Simulation summary

Measurements on InNaTe2 (I4/mcm) find a volume of 31.53 Å³/atom (diffraction).
Q: What does BLYP give for tetragonal InNaTe2 in I4/mcm?
A: The cell volume per atom is 35.8 Å3/atom.

Task: estimate the revPBE+D3 result for alpha-ThSi2-type LaSi2 in I41/amd.
Answer: cell volume per atom 20.5 Å3/atom

When SSr (Fm-3m) is measured, the volume is 27.26 Å³/atom (diffraction).
Task: estimate the rev-vdW-DF2 result for rock-salt SSr.
Answer: cell volume per atom 27.1 Å3/atom

As measured, Ni2SnTi (Fm-3m) has a volume of 14.11 Å³/atom (diffraction).
Task: estimate the DFT (PBE) result for full-Heusler Ni2SnTi.
Answer: cell volume per atom 14.4 Å3/atom

In the lab, F2Pb (Fm-3m) shows a volume of 17.46 Å³/atom (diffraction).
Q: What does rev-vdW-DF2 give for cubic F2Pb?
A: The cell volume per atom is 17.6 Å3/atom.

When CuMnO2 (C2/m) is measured, the volume is 11.38 Å³/atom (diffraction).
Q: What does r2SCAN meta-GGA give for crednerite (CuMnO2)?
A: The cell volume per atom is 11.4 Å3/atom.

In the lab, Li2Se (Fm-3m) shows a volume of 18.05 Å³/atom (diffraction).
Q: What does SCAN give for antifluorite Li2Se in Fm-3m?
A: The cell volume per atom is 17.7 Å3/atom.

Experimentally, Sr2Co2O5 (Ima2) has a volume of 13.36 Å³/atom (diffraction).
Q: What does r2SCAN+U, at 300 K with vibrations give for Sr2Co2O5 in Ima2?
A: The cell volume per atom is 13.4 Å3/atom.